r²SCAN run on Cu3Nb2O8 (space group P-1), Ba substituting for Nb, 1 in 4 (remark: not the ground state) finished: calculated widest band gap in the vicinity of the Fermi level = 0.373 eV, calculated energy gap between occupied and unoccupied states = 0.373 eV [expt.: Cu3Nb2O8 (P-1): band gap = 2.5 eV (film, 145 nm, 295 K, UV-vis absorption edge)]
HSE run on Ge2BiSb3Te8 (space group Cm) finished: calculated widest band gap in the vicinity of the Fermi level = 0.426 eV, calculated energy gap between occupied and unoccupied states = 0.426 eV
GGA-PBEsol run on Al7P2As5 (space group Cm), neutral As vacancy (site 3 of 5), 42-site supercell (remark: doubtful: the moment doesn't fit the electron count, so bands are partly filled on this k-mesh) finished: calculated widest band gap in the vicinity of the Fermi level = 0.515 eV, calculated energy gap between occupied and unoccupied states = 0.000 eV
r²SCAN run on monoclinic lanthanum oxyorthosilicate finished: calculated widest band gap in the vicinity of the Fermi level = 5.106 eV, calculated energy gap between occupied and unoccupied states = 5.106 eV [expt.: optical gap = 4.94 eV (undoped, indirect-allowed Tauc plot, diffuse reflectance)]
HSE run on pyrochlore calcium pyrotantalate, H-for-O substitution (next to 4 Ca), on 1 of 28 sublattice sites finished: calculated widest band gap in the vicinity of the Fermi level = 4.283 eV, calculated energy gap between occupied and unoccupied states = 0.000 eV
HSEsol run on tin disulfide (space group I41/amd) finished: calculated widest band gap in the vicinity of the Fermi level = 2.027 eV, calculated energy gap between occupied and unoccupied states = 2.027 eV [expt.: SnS2 (2H, P-3m1): band gap = 2.2 eV (indirect)]
DFT-LDA run on InPbClI2, Te-for-I substitution in a sheet, x_Te = 25% (remark: doubtful) finished: calculated widest band gap in the vicinity of the Fermi level = 0.646 eV
RS-DDH run on LuVO4 (space group C2/c) finished: calculated widest band gap in the vicinity of the Fermi level = 4.776 eV, calculated energy gap between occupied and unoccupied states = 4.776 eV [expt.: LuVO4 (I41/amd): band gap = 3.76 eV (optical absorption)]
HSE run on zinc-blende BeS (space group F-43m), Br substituting for S, 6.25% Br finished: calculated widest band gap in the vicinity of the Fermi level = 3.436 eV, calculated energy gap between occupied and unoccupied states = 0.000 eV [expt.: undoped BeS (F-43m): band gap = 5.5 eV]
HSE run on α-La2W2O9 finished: calculated widest band gap in the vicinity of the Fermi level = 4.475 eV, calculated energy gap between occupied and unoccupied states = 4.475 eV
PBE0 run on β-GaS (space group P63/mmc), Ru substituting for S, 1 in 16 (remark: doubtful: the run may have ended in a false, metastable or unconverged electronic or spin state) finished: calculated widest band gap in the vicinity of the Fermi level = 0.312 eV, calculated energy gap between occupied and unoccupied states = 0.000 eV [expt.: undoped GaS (P63/mmc): band gap = 2.5 eV]
r2SCAN-L run on β-selenium dioxide (space group Pmc21), vanadium-for-Se substitution (site 2 of 2), on 1 of 8 sublattice sites finished: calculated widest band gap in the vicinity of the Fermi level = 1.618 eV, calculated energy gap between occupied and unoccupied states = 1.618 eV
DFT-LDA run on CaMgRuH6 (space group F-43m), Sr-for-Mg substitution, on 1 of 8 sublattice sites finished: calculated widest band gap in the vicinity of the Fermi level = 2.478 eV, calculated energy gap between occupied and unoccupied states = 2.478 eV
DD-r2SCANH run on Li3TaSSe3 (space group R3m), neutral F at an interstitial site, 32-site supercell finished: calculated widest band gap in the vicinity of the Fermi level = 2.966 eV, total spin magnetic moment of the cell = 1 μ_B, largest single-site spin moment (m_max) = 0.290 μ_B
GGA-PBEsol run on gallium oxide (space group R3m) finished: calculated widest band gap in the vicinity of the Fermi level = 1.928 eV, calculated energy gap between occupied and unoccupied states = 1.928 eV [expt.: Ga2O3 (C2/m): band gap = 4.9 eV (direct)]
HSE12s run on TiBr2I (space group Amm2), neutral O at an interstitial site, 32-site supercell (remark: doubtful) finished: calculated widest band gap in the vicinity of the Fermi level = 1.467 eV
HSE run on Rb2NbSeCl5 (space group I4mm) finished: calculated widest band gap in the vicinity of the Fermi level = 2.598 eV, calculated energy gap between occupied and unoccupied states = 2.598 eV
HSE run on chalcopyrite silver gallium selenide, Al-for-Ga substitution, on 1 of 8 sublattice sites finished: calculated widest band gap in the vicinity of the Fermi level = 1.518 eV, calculated energy gap between occupied and unoccupied states = 1.518 eV [expt.: undoped AgGaSe2 (I-42d): band gap = 1.83 eV]
r²SCAN run on gadolinium pyrogermanate (space group P1), Sn-for-Ge substitution (site 4 of 4), on 1 of 8 sublattice sites finished: calculated widest band gap in the vicinity of the Fermi level = 3.853 eV, calculated energy gap between occupied and unoccupied states = 3.853 eV
HSE run on Rb3PdF5 (space group P4/mbm), Cl substituting for F (next to 4 Rb), 1 in 20 finished: calculated widest band gap in the vicinity of the Fermi level = 4.554 eV, calculated energy gap between occupied and unoccupied states = 4.554 eV
GGA-PBEsol run on Fr2Te3 (space group Cc), Bi-for-Te substitution (5-fold site), on 1 of 18 sublattice sites finished: calculated widest band gap in the vicinity of the Fermi level = 0.359 eV, calculated energy gap between occupied and unoccupied states = 0.000 eV
HSE run on WReS4, sheet finished: calculated widest band gap in the vicinity of the Fermi level = 0.722 eV, calculated energy gap between occupied and unoccupied states = 0.543 eV
r²SCAN run on NaYTl2Cl6 (space group R-3), neutral Tl-on-Y antisite defect, 40-site supercell finished: calculated widest band gap in the vicinity of the Fermi level = 2.778 eV, calculated energy gap between occupied and unoccupied states = 2.778 eV
GGA-PBEsol run on In2Ga2Al3N7 (space group R3m) finished: calculated widest band gap in the vicinity of the Fermi level = 0.786 eV, calculated energy gap between occupied and unoccupied states = 0.786 eV